With DFT (PBEsol), we obtain for BaLi₄P₂ (No. 141) a calculated widest DOS gap near the Fermi level EF of 1.159 eV and a calculated electronic gap between occupied and empty levels of 1.159 eV.

Calculations on Mg_Ga in GaBP₂ (No. 115) (substituted fraction x = 1/8) with DFT (PBE) yield a calculated widest DOS gap near the Fermi level EF of 0.374 eV and a calculated electronic gap between occupied and empty levels of 0.000 eV.

Calculations on a sheet of MnBi2Te4 (under +0.8% of biaxial strain in its plane) with DFT (PBEsol) yield a calculated widest DOS gap near the Fermi level EF of 0.559 eV and a calculated electronic gap between occupied and empty levels of 0.559 eV.

With hybrid DFT (HSE06), we obtain for neutral Ag_Cs in BiAgCs₂F₆ (No. 225) (30-site supercell) a calculated widest DOS gap near the Fermi level EF of 3.985 eV and a calculated electronic gap between occupied and empty levels of 3.985 eV.

With HSEsol, we obtain for neutral Cd_Zn (site 1 of 2) in Zn₂Cd₃MgO₆ (No. 156) (36-site supercell) a calculated widest DOS gap near the Fermi level EF of 1.369 eV and a calculated electronic gap between occupied and empty levels of 1.369 eV.

Calculations on BST50 (BaSrTi₂O₆) (No. 8) with DFT (PBEsol) yield a calculated widest DOS gap near the Fermi level EF of 2.120 eV and a calculated electronic gap between occupied and empty levels of 2.120 eV. As measured, Ba0.5Sr0.5TiO3 (alloy, Pm-3m) has an optical gap of 3.2 eV (film, spin-coated at 8000 rpm on Si(100), annealed 850 C, reflectance Tauc plot).

Calculations on neutral Seᵢ in bismuth oxyselenide (Bi₂O₂Se) (No. 139) (25-site supercell) with HSE06@PBE yield a calculated widest DOS gap near the Fermi level EF of 1.204 eV and a calculated electronic gap between occupied and empty levels of 1.204 eV.

With DFT (PBE), we obtain for neutral V_W in WMoO₆ (No. 99) (32-site supercell) a calculated widest DOS gap near the Fermi level EF of 1.469 eV and a calculated electronic gap between occupied and empty levels of 0.000 eV.

With DFT (r2SCAN), we obtain for Mg2GeO4 (P-3m1) a calculated widest DOS gap near the Fermi level EF of 3.998 eV and a calculated electronic gap between occupied and empty levels of 3.998 eV. When Mg2GeO4 (spinel, Fd-3m) is measured, the optical gap is 5.1 eV (film, spectroscopic ellipsometry).

With revTPSS, we obtain for Zr_Sn in SnOS (No. 198) (substituted fraction x = 1/8) a calculated widest DOS gap near the Fermi level EF of 0.682 eV and a calculated electronic gap between occupied and empty levels of 0.682 eV.

Calculations on iridium(III) selenide (Ir₂Se₃) (No. 60) with rSCAN yield a calculated widest DOS gap near the Fermi level EF of 0.325 eV and a calculated electronic gap between occupied and empty levels of 0.325 eV.

Calculations on SnTiS₄ (No. 164) (-1.2% biaxial strain in the (0001) plane) with vdW-DF yield a calculated widest DOS gap near the Fermi level EF of 0.301 eV and a calculated electronic gap between occupied and empty levels of 0.301 eV.

With PBE0@PBE, we obtain for ZnMg₂O₃ (No. 12) (-1% biaxial strain in the (112̄0) plane ({110} of the parent cubic lattice)) a calculated widest DOS gap near the Fermi level EF of 5.795 eV and a calculated electronic gap between occupied and empty levels of 5.795 eV.

With DFT (r2SCAN), we obtain for B₆P₅As (No. 8) a calculated widest DOS gap near the Fermi level EF of 1.359 eV and a calculated electronic gap between occupied and empty levels of 1.359 eV.

With hybrid DFT (HSE06), we obtain for S_Te (6-fold site) in Sn₂GeSeTe₂ (No. 156) (substituted fraction x = 1/8) a calculated widest DOS gap near the Fermi level EF of 0.457 eV and a calculated electronic gap between occupied and empty levels of 0.457 eV.

Calculations on ZnMgO₂ (No. 31) with HSE06+D3(BJ) yield a calculated widest DOS gap near the Fermi level EF of 3.491 eV and a calculated electronic gap between occupied and empty levels of 3.491 eV. In experiments on ZnMgO2 (alloy, P63mc), the band gap is 4.5 eV (film).